mBJ predicts that layered Li2MnO3 (space group C2/m) (remark: doubtful: the k-points may have missed a band edge, or a crossing of bands) has a mean electron mass of 8.15 electron masses.
MACE-MPA-0 (machine-learned potential) predicts that ScBiFe2O6 (space group C2/m, monoclinic) (remark: without LO-TO splitting) has a top optical phonon of 712 cm⁻¹.
HSE06@PBE predicts that ordered Sn0.5Si0.5O2 (space group C2, monoclinic) has a computed band gap of 4.13 eV.
DFT-LDA gives iron monoantimonide (space group Cmcm, orthorhombic) (-2.4% biaxial strain in (001), no Poisson relaxation) a density of states within about 0.4 eV of the Fermi level of 0.810 states/eV per atom and a largest spin moment on one atom of 1.520 μB.
DFT (PBE) gives ordered SnTe0.5S0.5 (space group P4/mmm, tetragonal) an elastic constant C44 of 15.27 GPa, a Poisson's ratio (Hill average) of 0.250, a longitudinal speed of sound in a polycrystal of 3.796 km/s, a transverse speed of sound in a polycrystal of 2.191 km/s and an elastic Debye temperature of 234.8 K.
DFT (PBEsol) gives TiPtSiGe (space group Pmc21, orthorhombic) (+4.5% biaxial strain in (001), no Poisson relaxation) (remark: doubtful: it relaxed to a cell whose proportions differ from the given one's by over 8%) a density of states within about 0.2 eV of the Fermi level of 0.713 states/eV per atom, an energy relative to the unstrained cell of 55.99 meV/atom and a mean in-plane stress, positive in tension of 11.46 GPa.
optB88-vdW gives Cr2MoO9 (space group Cmmm) (at 5 GPa) (remark: doubtful) a density of states within about 0.4 eV of the Fermi level of 0.357 states/eV per atom.
DFT (PBE) predicts that Pd3Fe (space group Pm-3m, cubic) (constrained to the Co3Fe lattice) has an elastic Debye temperature of 520.3 K.
PET-MAD-S 1.6 (machine-learned potential) gives ordered GaP0.5As0.25Sb0.25 (space group Cm, monoclinic) an energy of formation of -0.38 eV per atom.
DFT (PBE) gives RuCuAl2 (space group P4/mmm, tetragonal) (under biaxial strain of -2% in the (100) plane) a volume of 13.2 Å³ per atom.
SevenNet-l3i5 (machine-learned potential) gives ordered Ba0.5Sr0.5ZrO3 (space group Amm2, orthorhombic) (under biaxial strain of +3% in the (001) plane) an energy relative to the unstrained cell of 22.36 meV/atom and a mean in-plane stress, positive in tension of 7.598 GPa.
DFT (PBE) gives Na2NbNO6 (space group R32) (at 2.5 GPa) a computed band gap of 1.61 eV.
r2SCAN meta-GGA predicts that TiTaSiGe (space group Pmmm) has a volume of 15.7 Å³ per atom.
rev-vdW-DF2 predicts that Na2Co3F8 (space group R-3m) has a net moment of 0.69 μB per atom.
PBE+D3(BJ) gives CuS2 (space group Pa-3) (started as Pbca) a volume of 15.7 Å³ per atom. When it is measured, the volume is 16.17 Å³/atom (diffraction).
DFT (PBE) gives ordered W0.5Mo0.5Se2 (space group Pmmn, orthorhombic) (under biaxial strain of -0.5% in the (010) plane) (remark: doubtful: the k-points may have missed a band edge, or a crossing of bands) a mean electron mass of 0.72 electron masses.
r2SCAN meta-GGA gives a freestanding sheet of MoSSe (+3% equibiaxial in-plane strain) a mean distance to the nearest neighbour of 2.467 Å, a height between the outermost atoms of 3.313 Å, a shortest distance from Se to its first shell of neighbours of 2.543 Å and a longest distance from Se to its first shell of neighbours of 2.561 Å.
DFT-LDA gives rock-salt hafnium nitride (space group Fm-3m, cubic) (remark: doubtful: it includes the strain energy of another functional's geometry) an energy relative to the P63/mmc structure of -29.02 meV/atom.
PET-OMAD-S (machine-learned potential) gives ordered Hf0.5Zr0.25Ti0.25Si (space group Pm, monoclinic) (under biaxial strain of -0.8% in the (010) plane) a volume of 16.2 Å³ per atom.
DFT (PBE) predicts that NaGe3P3 (space group Pmc21, orthorhombic) (under biaxial strain of -1% in the (001) plane) (remark: doubtful) has a hole mass (harmonic mean over directions) of 0.834 m_e.
PET-OMat-S (machine-learned potential) predicts that ordered Ge2.5Si0.5N4 (space group R-3m, rhombohedral) (under biaxial strain of -2.4% in the (0001) plane) has an energy relative to the unstrained cell of 22.55 meV/atom and a mean in-plane stress, positive in tension of -15.99 GPa.
PET-OMat-S (machine-learned potential) gives ordered Sn0.5Ge1.5SiN4 (space group Pm, monoclinic) (under biaxial strain of -0.5% in the (001) plane) a volume of 12.5 Å³ per atom.
DFT-LDA gives WMoSi4 (space group Cmme) (remark: doubtful: it includes the strain energy of another functional's geometry) an energy of formation of -0.50 eV per atom.
DFT (PBEsol) predicts that BaNaAgSnSe4 (space group C2, monoclinic) (under an applied pressure of 2 GPa) has a computed smallest direct gap of 1.054 eV.
DFT (PBE) gives AuNiPdSn (space group P3m1, trigonal) (under biaxial strain of -3% in the (11-20) plane) an energy relative to the unstrained cell of 11.06 meV/atom and a mean in-plane stress, positive in tension of -3.224 GPa.
r2SCAN meta-GGA gives BaSr2Ti3O9 (space group P4/mmm, tetragonal) a volume of 12.2 Å³ per atom.
DFT-LDA predicts that Al2O2Se (space group I4/mmm, tetragonal) (remark: doubtful: the cell is unstable against strain in DFT) has an elastic constant C11 of 259.6 GPa, an elastic constant C12 of 163.1 GPa, an elastic constant C13 of 45.26 GPa, an elastic constant C33 of 197.8 GPa and an elastic constant C44 of -31.29 GPa.
MACE-MPA-0 (machine-learned potential) predicts that wurtzite InN (space group P63mc) (+3% biaxial strain in the (0001) plane) has a lowest optical phonon at the zone centre (negative if imaginary) of 94.07 cm⁻¹.
RPBE predicts that TaTiSi2 (space group Cmmm, orthorhombic) (remark: doubtful: it includes the strain energy of another functional's geometry) has an energy of formation of -0.31 eV per atom.
DFT (PBEsol) gives TiZr2NbSi4 (space group Pmmm, orthorhombic) (under biaxial strain of +2.4% in the (001) plane) a volume of 16.5 Å³ per atom.
DFT (PBEsol) predicts that In2GaAs3 (space group I-4m2, tetragonal) (under biaxial strain of -1.5% in the (001) plane) has an energy relative to the unstrained cell of 3.279 meV/atom and a mean in-plane stress, positive in tension of -1.317 GPa.
PBE+D3(BJ) predicts that Sb8Te3Se9 (space group Pm) (-1% uniaxial strain along [010]) has a computed smallest direct gap of 0.583 eV.